Computed values

Calculations on KPtO6I in P312 with WC yield a theoretical VBM–CBM gap of 2.01 eV.
Calculations on FePt4Ni4 in I4/mmm (-2.4% uniaxial strain along [100]) with r2SCAN yield a theoretical VBM–CBM gap of 0.00 eV.
With LDA, we obtain for W2TiTe6 in P-6m2 a theoretical VBM–CBM gap of 0.00 eV.
With PBEsol, we obtain for Mn3Pt in Pm-3n (spins up-up-down) a theoretical VBM–CBM gap of 0.00 eV. Experiment gives Mn3Pt (cubic L1_2, Pm-3m) a band gap of 0 eV (metallic, no gap).
With r2SCAN, we obtain for wolframite-type InVO4 in P2/c a theoretical VBM–CBM gap of 1.99 eV.
Calculations on Sr2MgGeN in P21/m with rev-vdW-DF2 yield a theoretical VBM–CBM gap of 0.00 eV.
Calculations on CuPdAu7 in P312 with WC yield a theoretical VBM–CBM gap of 0.00 eV.
With M06-HF, we obtain for SnSi3Bi4S4 in P1 (remark: doubtful: the step to a band edge, which was taken from another method's bands, may not hold here) a theoretical VBM–CBM gap of 4.65 eV.
With HSE06, we obtain for ScHf3C2Te2 in P-3m1 (P-3m1 order with 0% unlike pairs) a theoretical VBM–CBM gap of 0.00 eV.
With r²SCAN+D3(BJ)-ATM+SOC, we obtain for C2H6Mg in P21/c a theoretical VBM–CBM gap of 3.01 eV.
With PBEsol, we obtain for β-Cr2N a theoretical VBM–CBM gap of 0.00 eV. Experiment gives it a band gap of 0 eV (metallic, no gap).
With PBEsol, we obtain for K2CdTiO4 in I-4 (+3.38% shear strain between [001] and [110]) a theoretical VBM–CBM gap of 2.99 eV.
Calculations on LuAgO2 in P63/mmc (+2.25% shear strain between [0001] and [1-100]) with mTASK yield a theoretical VBM–CBM gap of 3.28 eV.
Calculations on CsLi3Ta4O12 in Im-3 with PBEsol yield a theoretical VBM–CBM gap of 2.37 eV.
With PBEsol, we obtain for PbTiO3 in Amm2 a theoretical VBM–CBM gap of 1.91 eV.
Calculations on ScBN2 in P3m1 with HSEsol (remark: doubtful: the gap is so narrow that the bands may be crossed or inverted) yield a theoretical VBM–CBM gap of 0.13 eV.
With BEEF-vdW, we obtain for SiBi4Te7 in P-3m1 (at 8 GPa) a theoretical VBM–CBM gap of 0.18 eV.
With HSE06, we obtain for Pt2In in I4/mmm (at 15 GPa) a theoretical VBM–CBM gap of 0.00 eV.
With MS2, we obtain for Ge2Ga2Se5 in P-3m1 a theoretical VBM–CBM gap of 0.00 eV.
Calculations on InGa2Sc3N6 in Amm2 (+2% biaxial strain in the (001) plane, other dimensions held) with r2SCAN yield a theoretical VBM–CBM gap of 0.47 eV.
With GW (G0W0 from HSE06), we obtain for W3S2Se2Te2 in P3m1 (at 1 GPa) a theoretical VBM–CBM gap of 1.09 eV.
Calculations on C10H4Br2N4S4 in P21/c (at 4 GPa) with HSE06+D3(BJ) yield a theoretical VBM–CBM gap of 1.90 eV.
Calculations on Mg2CdZnTe4 in P-4m2 with HSE06 yield a theoretical VBM–CBM gap of 2.35 eV.
Calculations on PdAu in R-3m (+1.5% biaxial strain in the (11-20) plane) with r2SCAN yield a theoretical VBM–CBM gap of 0.00 eV.
With r²SCAN+SOC, we obtain for Pd5AuGe3 in P63/mcm (at 2.5 GPa) a theoretical VBM–CBM gap of 0.00 eV.
Calculations on SeO2 in Pmc21 (-0.75% biaxial strain in the (100) plane) with HSE06+D3 yield a theoretical VBM–CBM gap of 5.17 eV.
With BLYP, we obtain for RuAl2 in I4/mmm (-0.75% biaxial strain in the (100) plane) a theoretical VBM–CBM gap of 0.00 eV. In experiments on unstrained RuAl2 (Fddd), the band gap is 0.3 eV (polycrystal, 95% dense, Arrhenius fit of resistivity above 500 K).
Calculations on Ag4InBi in F-43m with TM yield a theoretical VBM–CBM gap of 0.00 eV.
With r2SCAN, we obtain for CuCrO4 in Cmcm (+1.6% uniaxial strain along [100]) (remark: doubtful: this method may have relaxed the cell to another structure than the given one) a theoretical VBM–CBM gap of 0.00 eV.
Calculations on Ti4NiAg in P4/mmm (+2% biaxial strain in the (110) plane) with r2SCAN yield a theoretical VBM–CBM gap of 0.00 eV.
Calculations on Pd4Cu2InGa in I4/mmm with OFR2 yield a theoretical VBM–CBM gap of 0.00 eV.
Calculations on Ba2TlSbO6 in Fm-3m with PBEsol+D3 yield a theoretical VBM–CBM gap of 0.00 eV.